Crystal & Space group & System & Method & Remark & Result & lab value \\
\hline
B2 ScPt & Pm-3m & - & optB88-vdW & - & volume 17.9 Å3/atom & volume 17.48 Å³/atom (diffraction) \\
Mn2FeSi & No. 216 & - & HISS & not the ground state; doubtful: the cell isn't fully relaxed; without LO-TO splitting & highest-frequency Γ mode without LO–TO splitting 243 1/cm & - \\
Al4CO4 & Cmc21 & +0.5% biaxial strain in the (001) plane & r2SCAN+D3(BJ)-ATM & - & static dielectric constant κ 5.9 & - \\
MnCN2 & No. 187 & with the lattice vectors of FeCN2 & PET-OMat-S (machine-learned potential) & - & highest Γ-point phonon frequency of the simulation cell 2091 1/cm & - \\
InGa3Al3P7 & No. 160 & - & DFT-PBEsol & without LO-TO splitting & highest-frequency Γ mode without LO–TO splitting 464 1/cm & - \\
Mg6PbO8 & Fm-3m & - & MACE-MPA-0 (machine-learned potential) & without LO-TO splitting & highest-frequency Γ mode without LO–TO splitting 565 1/cm & - \\
ScInW2O8 & No. 164 & external pressure of 8 GPa & CAM-B3LYP & - & calculated band gap 6.07 eV & - \\
Sn2GeSe6 & R-3 & - & DFT (LDA) & doubtful: it includes the strain energy of another functional's geometry & enthalpy of formation -0.26 eV per atom & - \\
CsIn4Br5 & No. 87 & - & PET-OMAD-S (machine-learned potential) & without LO-TO splitting & highest-frequency Γ mode without LO–TO splitting 131 1/cm & - \\
Sn & No. 55 & - & DFT-PBEsol & metallic, and in good metals electrons carry most of the heat; the lattice part leaves out scattering by electrons, so may be too high & wavenumber of the lowest-lying optical phonon at the Brillouin zone centre (negative if imaginary) 26.50 1/cm; average lattice thermal conductivity at 300 K 4.776 W/(m·K); Tr(κL)/3 at 300 K with zero isotopic mass variance 4.857 W/(m·K) & Sn (I41/amd): thermal conductivity 62.3 W/(m K) (294 K, approximate value) \\
MgNiO2 & Pmmm & -4.5% uniaxial strain along [001] & TASK & - & magnetic moment 0.00 μB per atom & - \\
CoNbO3 & No. 148 & - & DFT (LDA) & not the ground state & magnetic moment 0.40 μB per atom & - \\
La2PbSnO6 & No. 148 & - & DFT-PBEsol & - & cell length a 6.153 Å; cell parameter along the c axis 14.53 Å; crystallographic density Dx 7.319 g cm⁻³; mean distance to the closest neighbouring atom 2.179 Å & - \\
CaGeO3 perovskite & No. 62 & -2.25% (100) biaxial strain & rigid-ion Morse (force field) & - & ΔE vs. the undeformed cell 15.28 meV atom⁻¹; mean in-plane stress (negative in compression) -10.65 GPa & - \\
YLaSi2 & No. 38 & with the lattice vectors of CaLaSi2 & TM & - & density of states within about 0.2 eV of the Fermi energy 0.707 states/eV per atom; average vF 3.100 10⁵ m/s & - \\
In2O3 & No. 12 & - & LC-ωPBE & without LO-TO splitting & highest-frequency Γ mode without LO–TO splitting 680 1/cm & In2O3 (cubic bixbyite, Ia-3): highest zone-centre phonon 636.2 cm⁻¹ (single crystal, 10 K, Raman spectroscopy) \\